Ni4GeSi3 in No. 38, (001) in-plane biaxial strain of +1.5%
functional: GFN1-xTB (tight binding)
energy relative to the unstrained cell: 2.401 meV/atom
mean in-plane stress, positive in tension: 1.432 GPa

TiMg2O4 in No. 91, under biaxial strain of -4.5% in the (001) plane, other dimensions fixed
functional: AM05
mean electron mass: 2.46 m_e

MnGeO4 in No. 65, (001) in-plane biaxial strain of +2%
functional: DFT-PBE
lattice constant a: 6.431 Å
lattice constant b: 6.474 Å
lattice constant c: 2.860 Å
density: 5.343 g/cm³
mean distance to the nearest neighbour: 1.891 Å
shortest distance from Ge to its first shell of neighbours: 1.891 Å

Sn2W in No. 180
functional: DFT-PBEsol
volume: 19.2 Å³/atom

V2O5 in C2/m
functional: DFT-PBEsol
remark: doubtful
energy of formation: -2.34 eV/atom
lab value: V2O5 (Pmmn): formation enthalpy -1600 kJ/mol (298 K)

Sn8SSe7 in No. 6, using the Ge8SSe7 cell parameters
functional: rev-vdW-DF2
calculated band gap: 0.00 eV

Ti2SrBaO6 in No. 25, at p = 3 GPa
functional: GLLB-SC
calculated band gap: 3.88 eV
lab value: Ba0.5Sr0.5TiO3 (alloy, Pm-3m): optical gap 3.2 eV (film, spin-coated at 8000 rpm on Si, annealed at 850 C, Tauc plot from reflectance)

CaF2-type CoSi2, under biaxial strain of -1.5% in the (111) plane, other dimensions fixed
functional: DFT-PBEsol
calculated band gap: 0.00 eV

Al2GaN3 in No. 156
functional: GW (G0W0 from PBEsol)
calculated band gap: 4.37 eV
lab value: Al2GaN3 (alloy, P63mc): band gap 4.87 eV (film, optical transmittance and reflectance)

SnSi7 in No. 146
functional: PET-OMat-S (machine-learned potential)
remark: without LO-TO splitting
top optical phonon: 459 cm-1

HgCdI4 in No. 115
functional: PBE+D3(BJ)
hole mass (harmonic mean over directions): 0.552 m_e
shear modulus (Hill average): 5.54 GPa
Young's modulus (Hill average): 14.65 GPa
elastic constant C11: 30.22 GPa
elastic constant C12: 4.60 GPa

perovskite-type InSc3B
functional: LAK
calculated band gap: 0.00 eV

MoVN2 in No. 187
functional: DFT-PBE
density of states within about 0.2 eV of the Fermi level: 0.623 states/eV per atom

AlNbTiC in No. 187, (0001) in-plane biaxial strain of -0.8%
functional: DFT (LDA)
density of states within about 0.2 eV of the Fermi level: 0.329 states/eV per atom
energy relative to the unstrained cell: 2.103 meV/atom
mean in-plane stress, positive in tension: -3.072 GPa

NiSr2TeO6 in No. 87, ε_[001] = -1%, uniaxial
functional: DFT-PBE
remark: not the ground state
calculated band gap: 0.41 eV
lab value: unstrained NiSr2TeO6 (C2/m): band gap 3.97 eV (powder, diffuse reflectance)

WVS4 in P-6m2
functional: DFT (r2SCAN)
density of states within about 0.2 eV of the Fermi level: 0.139 states/eV per atom
spin polarisation near the Fermi level: -57.63 %
largest spin moment on one atom: 0.964 μB

Ga3In2Sb5 in No. 160
functional: DFT-PBEsol
remark: doubtful
lattice constant c: 54.48 Å

TiO2 in P6222
functional: B3LYP
calculated band gap: 5.12 eV
lab value: TiO2 (anatase, I41/amd): band gap 3.23 eV

TiSiO4 in No. 26
functional: DFT (LDA)
calculated smallest direct gap: 3.709 eV

Pt2HfTaTe8 in No. 10
functional: AM05
remark: doubtful: it relaxed to a cell whose proportions differ from the given one's by over 8%
volume: 27.8 Å³/atom

NbZrF6 in No. 225
functional: PET-OMat-S (machine-learned potential)
volume: 19.2 Å³/atom

Al2TaTi in No. 10
functional: r2SCAN+rVV10
calculated band gap: 0.00 eV

ScGe2SbTe5 in No. 156
functional: GLLB-SC
mean electron mass: 0.58 m_e

Nb6GaPb in Pm-3
functional: DFT-PBE
energy of formation: -0.03 eV/atom

MnWB8 in No. 10
functional: DFT-PBEsol
density: 6.872 g/cm³
mean distance to the nearest neighbour: 1.825 Å
lattice constant a: 4.790 Å
lattice constant b: 2.950 Å
lattice constant c: 5.563 Å
β of the conventional cell: 90.05 °

NaCl-type SrS
functional: GW (G0W0 from PBE)
calculated band gap: 4.05 eV
lab value: band gap 4.1 eV (298 K)

dhcp Al, (0001) in-plane biaxial strain of +2%
functional: DFT (r2SCAN)
remark: without LO-TO splitting
top optical phonon: 350 cm-1

NbVO4 in No. 113, AFM, alternating (100) planes
functional: DFT (r2SCAN)
largest spin moment on one atom: 1.658 μB

Tl2Te5 in I4/m, -0.8% biaxial strain in the (110) plane
functional: PET-OMat-S+D3(BJ) (machine-learned potential)
volume: 33.3 Å³/atom

Sr2MgWO6 in I4/m, -3% biaxial strain in the (001) plane
functional: revPBE+SOC
energy relative to the unstrained cell: 15.89 meV/atom
mean in-plane stress, positive in tension: -6.784 GPa

Nb3Ag2S6Te in No. 38, under biaxial strain of +3% in the (001) plane, other dimensions fixed
functional: DFT (r2SCAN)
density of states within about 0.4 eV of the Fermi level: 0.378 states/eV per atom
energy relative to the unstrained cell: 20.87 meV/atom
mean in-plane stress, positive in tension: 5.257 GPa

Nb2HfCN2 in No. 164
functional: MACE-MPA-0 (machine-learned potential)
bulk modulus: 268 GPa